First-principles data

- Sr5Cr5O14 (R-3m, rhombohedral): r2SCAN volume 12.5 Å³/atom
- BiTiO3Br (C2/m, monoclinic): HSE06 volume 18.0 Å³/atom
- Mg7Al22O40 (Cm): HSE06 volume 9.3 Å³/atom
- Mg3HgS4 (I-42m, tetragonal): HSE06 volume 23.4 Å³/atom
- Bi3Te4 (R-3m, rhombohedral): rev-vdW-DF2 volume 34.5 Å³/atom
- BaMn3O6 (P21/c, monoclinic): r²SCAN+U volume 12.9 Å³/atom
- Ga15SbN16 (Im-3m, cubic): r²SCANh volume 9.7 Å³/atom
- Pm2InTe (Cmcm, orthorhombic): r2SCAN volume 30.8 Å³/atom
- YInTe3 (Cmc21): r²SCAN+rVV10 volume 36.0 Å³/atom
- Bi4Ru6O19 (R3, rhombohedral), treated as non-magnetic: r2SCAN volume 12.5 Å³/atom
- KAsO2NH (R-3, rhombohedral): r2SCAN volume 14.4 Å³/atom
- SrNi2Ga2 (I4/mmm, tetragonal): r2SCAN volume 18.1 Å³/atom
- BaAuGa (P63/mmc): r2SCAN volume 28.5 Å³/atom
- YCuTeSe (P21/c, monoclinic): r²SCAN+rVV10 volume 22.8 Å³/atom
- K2Ca2(CO3)3 (R3, rhombohedral): r²SCAN+rVV10 volume 12.9 Å³/atom; vs measured: volume 13.15 Å³/atom (293 K, diffraction)
- ZrGe2O6 (Pbcn, orthorhombic): r²SCAN+rVV10 volume 9.9 Å³/atom
- Nb2C (P-3m1): rev-vdW-DF2 volume 14.0 Å³/atom
- Ti9SnO20 (C2/m, monoclinic): HSE06 volume 10.5 Å³/atom
- V2B3 (Cmcm, orthorhombic): r2SCAN volume 8.2 Å³/atom; vs measured: volume 8.41 Å³/atom (diffraction)
- Ca4Zr3TiO12 (I4mm): r²SCAN+rVV10 volume 13.5 Å³/atom
- Be15SnTe8S8 (C2): r²SCANh volume 18.9 Å³/atom
- CeNiGa2 (Cmmm, orthorhombic): r2SCAN volume 18.9 Å³/atom
- MgZnTeSe (P3m1, trigonal): r²SCAN+rVV10 volume 27.3 Å³/atom
- Ca7GeRu16O48 (P31m, trigonal): r2SCAN volume 12.5 Å³/atom